Within DFT-r2SCAN, Mo2S3Se (No. 156) (strained +2.4% in shear between [11-20] and [0001]) is found to have a directionally averaged hole effective mass (harmonic mean) of 0.734 m₀.
B6N5P (No. 146) ((0001) biaxial strain, ε = -2.4%) was studied in GW (G₀W₀@PBEsol), where its calculated E_gap equals 4.53 eV.
V4AlC3 (P63/mmc) (on the lattice of V4InC3) was studied in DFT-PBE, where its mean density of states in a window of roughly ±0.4 eV centred on E_F equals 0.464 states/eV per atom.
When SnTe (Fm-3m) is measured, the density is 6.5 g/cm³ and a = 6.28 Å (cubic). Within DFT-PBEsol, rock-salt tin(II) telluride (No. 225) is found to have a density of 6.620 g cm⁻³, an average distance from each atom to its closest neighbor of 3.138 angstrom, an a-axis length of 6.275 angstrom and a ⟨d⟩ from the Sn site to its 6 NNs of 3.138 angstrom.
MoSeS (P-6m2) (-0.75% biaxial strain in the (0001) plane) was studied in GFN1-xTB (tight binding) (remark: doubtful: it relaxed to a cell whose proportions differ from the given one's by over 8%), where its average volume per atom equals 18.8 Å^3/atom.
Experiment gives Al0.5Ga1.5O3 (alloy, monoclinic beta, C2/m) a band gap of 5.15 eV (film, XPS energy loss onset). Within HSE06@PBE, AlGa3O6 (No. 8) ([001] axis strained uniaxially by +2%) is found to have a calculated E_gap of 4.05 eV.
PbSnSTe (No. 38) was studied in PET-OMat-S (machine-learned potential) (remark: doubtful: it includes the strain energy of another functional's geometry), where its enthalpy of formation equals -0.30 eV atom⁻¹.
Within MACE-MPA-0+D3(BJ) (machine-learned potential), HfSiC2 (No. 8) is found to have an enthalpy of formation of -0.03 eV atom⁻¹.
As measured, unstrained BaTiO3 (Pm-3m) has a volume of 13.61 Å³/atom (diffraction). cubic perovskite BTO ([110] axis strained uniaxially by -2.4%) was studied in PET-OMat-S (machine-learned potential), where its average volume per atom equals 13.0 Å^3/atom.
Within r2SCAN+rVV10, V2SSe3 (No. 156) is found to have a magnetization M of 0.32 Bohr magnetons per atom.
Within LAK, corundum V2O3 (R-3c) (remark: not the ground state) is found to have a magnetization M of 0.00 Bohr magnetons per atom.
Within PBE+U, Mn2FeB2O6 (No. 58) is found to have a largest on-site spin moment of 4.640 μ_B.
Measurements on unstrained PbSe0.5Te0.5 (alloy, Fm-3m) find a band gap of 0.3 eV (300 K, optical gap). Pb2SeTe (No. 166) ((0001) biaxial strain, ε = -1%) was studied in PBEsol0, where its calculated E_gap equals 1.36 eV.
Within PBE+D3(BJ), AgAlOSe (Pmm2) (at 1.5 GPa) (remark: doubtful) is found to have a mean density of states in a window of roughly ±0.2 eV centred on E_F of 0.282 states/eV per atom.
Within PBE0, Ti3Se2O4 (No. 5) ((001) biaxial strain, ε = +3%) is found to have a calculated lowest direct bandgap of 3.024 eV.
W3MoO12 (P4mm) (-1% biaxial strain in the (001) plane) was studied in DFT-PBEsol, where its strain component in the direction normal to (001) equals 0.973 %.
ZrTaSi2 (No. 47) was studied in DFT-r2SCAN, where its average volume per atom equals 16.8 Å^3/atom.
B2NP (No. 8) ((001) biaxial strain, ε = -1.5%) was studied in DFT-PBE, where its directionally averaged hole effective mass (harmonic mean) equals 0.402 m₀.
As measured, SiO2 (C2/c) has a volume of 17.22 Å³/atom (diffraction). silicon dioxide (SiO2) (No. 15) was studied in MACE-MPA-0 (machine-learned potential), where its average volume per atom equals 15.8 Å^3/atom.
Within PET-OMat-S (machine-learned potential), Fe3Co2Pt (No. 123) (remark: without LO-TO splitting) is found to have a highest phonon wavenumber at q = 0 (without LO–TO splitting) of 260 cm^-1.
In experiments on Cr2AlB2 (Cmmm), a = 2.939, b = 11.06, c = 2.971 Å (powder X-ray diffraction, on the paper's own axes). Cr2AlB2 (Cmmm) was studied in DFT-PBE, where its density equals 5.354 g cm⁻³, its average distance from each atom to its closest neighbor equals 2.024 angstrom, its a-axis length equals 2.922 angstrom, its b lattice parameter equals 11.05 angstrom, its c equals 2.932 angstrom and its ⟨d⟩ from the Cr site to its 6 NNs equals 2.171 angstrom.
Within PET-MAD-S 1.6 (machine-learned potential), WMoO6 (No. 129) ((110) biaxial strain, ε = +0.5%) is found to have an average volume per atom of 14.2 Å^3/atom.
Experiment gives SnO2 (P42/mnm) a bulk modulus of 212.3 GPa (single crystal, 298 K, ultrasonic pulse superposition). Within PET-MAD-S 1.6 (machine-learned potential), cassiterite (stannic oxide) is found to have a B_0 of 201 GPa.
Hf3ScN4 (No. 221) was studied in DFT-PBEsol, where its enthalpy of formation equals -1.99 eV atom⁻¹.